SrCaTb3Si3 in P-31m, no. 162
functional: r2SCAN
atomic volume: 27 A^3/atom

Ba2NI in R-3m, no. 166
functional: r2SCAN+rVV10
atomic volume: 31 A^3/atom

Sr2CuTaO6 in I4/m, no. 87
functional: r2SCAN
mass per unit volume: 7.02 g/cm^3
energy above the convex hull of competing phases: 26 meV per atom
energy of cohesion: 5.89 eV atom⁻¹

SrNiGe in Pnma, no. 62
functional: r2SCAN
net magnetic moment μ: 0.0 μB/atom

Li3Ni4F18 in P321
functional: r2SCAN+U
largest atom-resolved magnetic moment: 1.88 μ_B
magnetic polarization J: 0.13 T
magnitude of the spin polarization at the Fermi level: 99 %
energy by which FM order is favored over the best competing order: 7 meV per magnetic atom

KNi2CrO6 in P-31m, no. 162
functional: r2SCAN+rVV10
E_form: -1.6 eV atom⁻¹

Hf11Ge5O32 in P-4, no. 81
functional: HSE06
atomic volume: 11 A^3/atom

Be3SiB2 in Pn-3m, no. 224
functional: PBE
net magnetic moment μ: 0.0 μB/atom

Mo2BP in P63/mmc, no. 194
functional: r2SCAN
atomic volume: 13 A^3/atom

LiSeO3F in P1, no. 1
functional: HSE06
calculated minimum direct band gap: 6.16 eV

diiron nickel tetraoxide in Pmma, no. 51
functional: r2SCAN+U
net magnetic moment μ: 0.0 μB/atom
measured: NiFe2O4 (inverse spinel, Fd-3m): saturation moment per atom 0.329 μB (extrapolated to 0 K)

HgHf(BO3)2 in R-3, no. 148
functional: DD-r2SCANH with spin-orbit coupling
excess of the smallest direct bandgap over the fundamental bandgap at the DD-r2SCANH level: 0.71 eV

FrFeSn2O6 in P2/c, no. 13
functional: r2SCAN+U
remark: the magnetic order is undecided
net magnetic moment μ: 0.5 μB/atom

Cs2AgTaS4 in C2, no. 5
functional: HSE06
calculated minimum direct band gap: 3.51 eV

Mg2VO4 in P4122
functional: r2SCAN+U
mass per unit volume: 3.69 g/cm^3
energy above the convex hull of competing phases: 21 meV per atom
measured: Mg2VO4 (spinel, Fd-3m): density 3.66 g/cm³ (X-ray density)

Ba2YBiO6 in R-3, no. 148
functional: r2SCAN
E_form: -2.7 eV atom⁻¹

OsTcI4Cl2 in C2/m, no. 12
functional: r2SCAN+rVV10
net magnetic moment μ: 0.0 μB/atom

VMnB2 in Amm2, no. 38
functional: r2SCAN
largest atom-resolved magnetic moment: 2.40 μ_B
magnetic polarization J: 0.70 T
magnitude of the spin polarization at the Fermi level: 25 %
energy by which FM order is favored over the best competing order: 4 meV per magnetic atom

HgCd3Te4 in P-43m, no. 215
functional: a Pourbaix diagram (r2SCAN+rVV10, with tabulated energies of ions and oxides)
peak proportion of atoms other than oxygen and hydrogen passing into solution or the gas phase in the −0.7 to 0.7 V window at pH 1: 100 %
volume of oxygen-bearing solid products relative to the original volume at the maximum Pourbaix decomposition energy (pH 1, −0.7 to 0.7 V): 0.0
maximum Pourbaix decomposition energy at pH 1 from −0.7 to 0.7 V: 0.92 eV atom⁻¹

CdNiCo3O8 in R-3m
functional: r2SCAN+U
relative volume change on filling with lithium: -4.1 %
average Li intercalation voltage: 4.16 V
average Li binding energy at interstitial sites: 4.16 eV atom⁻¹
lithium uptake in atoms per formula unit: 1
energy above the convex hull of competing phases when fully loaded with lithium: 64 meV per atom

Ba2Sr2As2Te in P63/mmc, no. 194
functional: r2SCAN+rVV10
net magnetic moment μ: 0.0 μB/atom

K3VF5 in P63/mcm
functional: r2SCAN+U
net magnetic moment μ: 0.0 μB/atom

LiRuO3 in R3c, bands: r2scan
functional: constrained RPA (on r2SCAN's bands without spin)
cRPA Hubbard U for the frontier d bands: 2.0 eV
Hund's exchange JH of the frontier d bands from constrained RPA: 0.23 eV
cRPA U/W ratio of the frontier d bands: 0.75
energy needed to transfer an electron from one ion to another, normalized by its orbitals' broadening from hopping: 0.90

Lu3NiCo2O9 in P212121, no. 19
functional: r2SCAN+U
mass per unit volume: 9.14 g/cm^3
energy above the convex hull of competing phases: 18 meV per atom

LaAuO3 in Pbcm
functional: r2SCAN
r2SCAN high-frequency relative permittivity: 5.26

SrNi2F6 in P-31m
functional: r2SCAN+rVV10
largest atom-resolved magnetic moment: 1.72 μ_B
magnetic polarization J: 0.38 T
energy by which FM order is favored over the best competing order: 0.0 meV per magnetic atom

Sr2P2Se6 in P21/c, no. 14
functional: HSEsol
calculated energy band gap: 3.2 eV

AuSbTe in C2/c, no. 15
functional: HSE06
calculated energy band gap: 0.4 eV

Na2LiCoO4 in P-1
functional: r2SCAN
atomic volume: 10 A^3/atom

CuTiBr6 in P-421m, no. 113
functional: r2SCAN+rVV10
mass per unit volume: 4.01 g/cm^3
energy above the convex hull of competing phases: 49 meV per atom
energy of cohesion: 3.19 eV atom⁻¹
DOS at EF: 0.36 per eV per atom

CoMoBr6 in P1, no. 1
functional: r2SCAN+U+rVV10
mass per unit volume: 4.69 g/cm^3
energy above the convex hull of competing phases: 53 meV per atom

ferroelectric caesium dihydrogen phosphate
functional: r2SCAN
mass per unit volume: 3.25 g/cm^3
energy above the convex hull of competing phases: -16 meV per atom
energy of cohesion: 4.48 eV atom⁻¹
measured: CsH2PO4 (P21/m): density 3.304 g/cm³ (298 K)